Calculated properties

Experimentally, CsCl (Pm-3m) has a band gap of 8.3 eV.
Q: What does HSE06@PBE give for alpha-cesium chloride?
A: The calculated band gap is 6.27 eV.

Q: What does PBE+D3(BJ) give for trigonal GeSnS3Se (P3m1) ((0001) in-plane biaxial strain of -3%)?
A: The calculated band gap is 0.00 eV.

Task: estimate the HSE06@PBE result for trigonal ZrHf2SSe5 (P3m1) (+0.5% uniaxial strain parallel to [0001]).
Answer: calculated band gap 1.17 eV

Task: estimate the DFT-PBE result for rhombohedral Bi2RuFeO6 (R3) ((0001) in-plane biaxial strain of +1.6%, no out-of-plane cell relaxation).
Answer: calculated band gap 0.00 eV

Q: What does DFT (LDA) give for tetragonal RuPtGa2 (P4/mmm)?
A: The calculated band gap is 0.00 eV.

Q: What does DFT-PBE give for V10Pb3Si3 (P-62m)?
A: The calculated band gap is 0.00 eV.

When SnO2 (rutile, P42/mnm) is measured, the band gap is 3.8 eV (powder, UV-vis-NIR diffuse reflectance).
Task: estimate the DFT-r2SCAN result for hexagonal tin dioxide (P63mc).
Answer: calculated band gap 2.37 eV

Task: estimate the DFT-PBE result for CdZnS2 (P-4m2).
Answer: calculated band gap 1.35 eV

Task: estimate the DFT-PBE result for trigonal Cu7GeSi (P3m1) (in the unit cell of Co7GeSi).
Answer: calculated band gap 0.00 eV

Task: estimate the GW (G0W0@PBE) result for Al4P3As (Amm2).
Answer: calculated band gap 2.07 eV

Q: What does DFT-r2SCAN give for trigonal AgCu (P3m1) ((11-20) in-plane biaxial strain of -2.25%)?
A: The calculated band gap is 0.00 eV.

Q: What does DFT-PBEsol give for Mg2Cd2CaZnSe6 (Cm)?
A: The calculated band gap is 1.45 eV.

Q: What does HSE03 give for alpha-manganese(II) sulfate?
A: The calculated band gap is 4.71 eV.

Q: What does DFT (LDA) give for a 2D sheet of germanium selenide (+2% equibiaxial in-plane strain)?
A: The calculated band gap is 1.02 eV.

Q: What does PBE0@PBE give for monoclinic zinc tungstate ((100) in-plane biaxial strain of +2%, no out-of-plane cell relaxation)?
A: The calculated band gap is 5.30 eV.

As measured, unstrained CoAs3 (skutterudite, Im-3) has a band gap of 0.25 eV (approximate).
Q: What does AM05 give for skutterudite cobalt triarsenide (+1.5% shear deformation between [001] and [110])?
A: The calculated band gap is 0.00 eV.